Q: What does PET-OMAD-S (machine-learned potential) give for Cu2HgSnSTe3 (#8) (under uniaxial strain of +2% in the [010] direction)?
A: The volume per atom is 27.3 Å³/atom.

Task: estimate the DFT (PBEsol) result for ordered W0.5Mo0.5PSb (#8).
Answer: volume per atom 17.5 Å³/atom

Task: estimate the DFT (PBEsol) result for rosiaite (PbSb2O6) (under uniaxial strain of -0.75% in the [1-100] direction).
Answer: volume per atom 14.7 Å³/atom
Measurements on unstrained PbSb2O6 (P-31m) find a volume of 14.49 Å³/atom (diffraction).

Task: estimate the SevenNet-0 (machine-learned potential) result for Zn3CuS4 (P-43m) (+2% uniaxial strain along [111]).
Answer: volume per atom 20.0 Å³/atom